At the optPBE-vdW level, Al5P2AsBi2 [C2, monoclinic] shows a m_h* (harmonic average over directions) of 0.201 m_0. At the PET-MAD-S 1.6 (machine-learned potential) level, Sc3As2S [Immm, orthorhombic] (at 10 GPa) (remark: without LO-TO splitting) shows a maximum zone-center phonon frequency (no LO-TO splitting) of 320 cm^-1. As measured, unstrained TaS2 (P63/mmc) has a volume of 19.18 Å³/atom (diffraction). At the rVV10 level, 2H-TaS2 [P63/mmc] (+3% uniaxial strain along [11-20]) shows an average volume per atom of 20.1 Å³/atom. According to PET-MAD-S 1.6 (machine-learned potential), WTiC2 [R-3m, rhombohedral] has an average volume per atom of 10.2 Å³/atom. At the HISS level, HfAu4 [I4/m, tetragonal] (uniaxial strain ∥ [001]: +1%) (remark: without LO-TO splitting) shows a maximum zone-center phonon frequency (no LO-TO splitting) of 142 cm^-1. According to HSE12s, TaNbIn [I4mm, tetragonal] has a calculated E_gap of 0.00 eV. At the RPA@r²SCAN level, Sc2SeP [R-3m, rhombohedral] shows a formation energy from the elements of -1.78 eV atom⁻¹. At the RPA@r²SCAN level, LaAuS2 [C2/m] shows a formation energy from the elements of -1.48 eV atom⁻¹. Experiment gives unstrained SiO2 (amorphous, fused silica) a band gap of 8.9 eV. At the HSE level, beta-cristobalite silicon(IV) oxide [I-42d, tetragonal] (under uniaxial strain of +2% in the [110] direction, other dimensions fixed) shows a calculated E_gap of 7.60 eV. At the r²SCAN level, Ag2ScBO4 [I-4, tetragonal] (remark: without LO-TO splitting) shows a maximum zone-center phonon frequency (no LO-TO splitting) of 861 cm^-1. At the HSE03 level, ZrVCr4 [F-43m, cubic] shows a v_L (polycrystal) of 6.552 km s⁻¹, a S-wave velocity of the polycrystalline material of 2.889 km s⁻¹ and a Θ_D (elastic) of 408.8 K. At the vdW-DF-C09 level, AlInGa4P4Sb2 [P1, triclinic] (remark: doubtful) shows a m_h* (harmonic average over directions) of 0.145 m_0. According to GGA-PBEsol, Ni7Au [Fm-3m, cubic] has an average volume per atom of 11.3 Å³/atom. According to HSE, CaMnCr4Se8 [F-43m] has a m_h* (harmonic average over directions) of 0.599 m_0 and a largest local magnetic moment (spin contribution) of 4.564 μB. According to r²SCAN, Cu2HgIn2Se4S [Cm] has a highest Γ-point phonon frequency of the simulation cell of 287.8 cm^-1 and a mixing energy relative to Cu2HgIn2S5 and Cu2HgIn2Se5 in the Cm structure of -0.143 meV atom⁻¹. At the HSE level, KCaBN2 [I-4m2, tetragonal] shows an average volume per atom of 20.7 Å³/atom. According to PET-OMat-S (machine-learned potential), CsKZn2P2 [P-3m1] (remark: without LO-TO splitting) has a maximum zone-center phonon frequency (no LO-TO splitting) of 297 cm^-1. In the lab, MnO2 (P42/mnm) shows a volume of 9.24 Å³/atom (diffraction). At the PET-OMat-S (machine-learned potential) level, manganese(IV) oxide [Pnnm, orthorhombic] shows an average volume per atom of 9.8 Å³/atom. At the optPBE-vdW level, Zr3S5Te [P3m1, trigonal] (at 1.5 GPa) shows an average volume per atom of 23.7 Å³/atom. At the r²SCAN level, Mn2FeSi [F-43m] (remark: not the ground state; doubtful: the run may have ended in a false, metastable or unconverged electronic or spin state) shows an average volume per atom of 12.0 Å³/atom. According to LDA, KSc2F7 [Cmmm] has a calculated direct band gap of 5.796 eV. According to MGGAC, Sc6BiSbPS3 [C2] has a density of states N(E) averaged over approximately E_F ± 0.4 eV of 0.407 states/eV per atom. According to PBEsol+DMFT, Y2CrN [R-3m, rhombohedral] ((0001) biaxial strain, ε = +1.5%) has a largest lasting magnetic moment of any d shell in the paramagnetic regime of 4.750 μB and a largest instantaneous d-shell magnetic moment of 4.781 μB. At the PET-OMat-S (machine-learned potential) level, Cd3Zn3S2Se4 [P3m1, trigonal] shows a formation energy from the elements of -0.65 eV atom⁻¹. At the SevenNet-0 (machine-learned potential) level, Tl2SiSe3 [P-1, triclinic] (under biaxial strain of -2.4% in the (001) plane, other dimensions fixed) shows a strain energy per atom of 2.405 meV atom⁻¹ and a mean in-plane stress (negative in compression) of -0.507 GPa. At the r²SCAN50 level, HgZnSeS [Cc, monoclinic] shows an average volume per atom of 23.7 Å³/atom. According to PET-OMAD-S+D3(BJ) (machine-learned potential), Pb2MgI6 [P-31m, trigonal] has an average volume per atom of 36.1 Å³/atom. At the GGA-PBEsol level, SnGeSi2O8 [C2/m, monoclinic] (remark: without LO-TO splitting) shows a maximum zone-center phonon frequency (no LO-TO splitting) of 846 cm^-1. At the PET-OMAD-S (machine-learned potential) level, CuSnBi [F-43m, cubic] shows a formation energy from the elements of 0.07 eV atom⁻¹. According to HSE, ScZrN [P-6m2, hexagonal] has a density of states N(E) averaged over approximately E_F ± 0.2 eV of 0.219 states/eV per atom, a shear modulus (VRH average) of 75.61 GPa, an E_Hill of 189.8 GPa, a C11 of 306.6 GPa, a C12 of 82.24 GPa and a C13 of 41.03 GPa. At the vdW-DF2 level, BeZn4S3Se2 [R3m, rhombohedral] shows a CBM effective mass of 0.13 m_0. Experiment gives Zr3N4 (I-43d) a volume of 10.94 Å³/atom (diffraction). At the r²SCAN+SOC level, trizirconium tetranitride [R-3m, rhombohedral] shows an average volume per atom of 12.3 Å³/atom.